Calculated properties

When CoC2N2S2 (space group P-1) is calculated with Hartree-Fock, the maximum site-projected spin moment is 0.927 Bohr magnetons. When CoC2N2S2 (C2/m) is measured, the ordered moment is 3.02 μB (for Co, 1.5 K, neutron powder diffraction).

When Rb2VMnF6 (space group Fm-3m) is calculated with LAK, the maximum site-projected spin moment is 4.601 Bohr magnetons.

When Ti6WO12 (space group R-3) is calculated with DFT-r2SCAN (remark: doubtful: two programs disagree under PBEsol), the maximum site-projected spin moment is 1.158 Bohr magnetons.

When InGaAlVAs4 (space group Pm) (+2.4% uniaxial strain along [100]) is calculated with PBEsol+SOC, the maximum site-projected spin moment is 1.881 Bohr magnetons and the maximum magnitude of the site-projected orbital moment is 0.038 Bohr magnetons.

We ran HSE06+D3(BJ) on MoVS2Se2 (space group P3m1) (at 1 GPa) and found that its maximum site-projected spin moment is 1.054 Bohr magnetons.

We ran SCAN on LaFeF6 (space group Fm-3m) (-1.6% biaxial strain in the (110) plane) and found that its maximum site-projected spin moment is 4.306 Bohr magnetons.

We ran rVV10 on TiReSeTe3 (space group P3m1) (remark: doubtful) and found that its maximum site-projected spin moment is 0.171 Bohr magnetons.

When Cu2MnSiSe4 (space group I-42m) (-0.8% biaxial strain in the (001) plane) is calculated with DFT-PBEsol, the maximum site-projected spin moment is 4.149 Bohr magnetons, the elastic strain energy is 0.682 meV/atom and the mean in-plane normal stress in the tension-positive convention is -0.654 GPa.

We ran HISS on manganese(II) tungstate (space group P-1) (remark: not the ground state) and found that its maximum site-projected spin moment is 4.428 Bohr magnetons. In the lab, MnWO4 (wolframite, monoclinic P2/c) shows an ordered moment of 4.5 μB (for Mn, 9 K, neutron diffraction).

We ran DFT-HSE06 on SnFe2I6 (space group C2/m) and found that its maximum site-projected spin moment is 3.674 Bohr magnetons.

When KLa2RuO6 (space group C2/m) is calculated with DFT (LDA) (remark: not the ground state), the maximum site-projected spin moment is 1.904 Bohr magnetons.

When PbRuTeO6 (space group P312) (-2% biaxial strain in the (0001) plane) is calculated with DFT-PBEsol, the maximum site-projected spin moment is 1.169 Bohr magnetons, the elastic strain energy is 9.459 meV/atom and the mean in-plane normal stress in the tension-positive convention is -5.358 GPa.

When Li2MnSnSe4 (space group I-4) (+1.5% biaxial strain in the (001) plane) is calculated with TASK, the maximum site-projected spin moment is 4.529 Bohr magnetons.

We ran r²SCAN+rVV10 on NaNiO2 (space group P21/c) (+4.5% shear strain between [100] and [010]) and found that its maximum site-projected spin moment is 0.863 Bohr magnetons, its elastic strain energy is 4.017 meV/atom and its τ is 2.950 GPa. Experiment gives unstrained NaNiO2 (monoclinic Jahn-Teller distorted layered structure, C2/m) an ordered moment of 1 μB (powder, for Ni, neutron diffraction).

We ran DFT-HSE06 on CeZrPd2Sb2 (space group C2/m) (+3% uniaxial strain along [11-20]) and found that its maximum site-projected spin moment is 0.994 Bohr magnetons.

When FeGa2Te4 (space group P-42m) (-3.6% uniaxial strain along [001]) is calculated with HISS (remark: not the ground state), the maximum site-projected spin moment is 3.659 Bohr magnetons, the elastic strain energy is 5.020 meV/atom and the uniaxial stress (+ tensile, − compressive) is -1.416 GPa.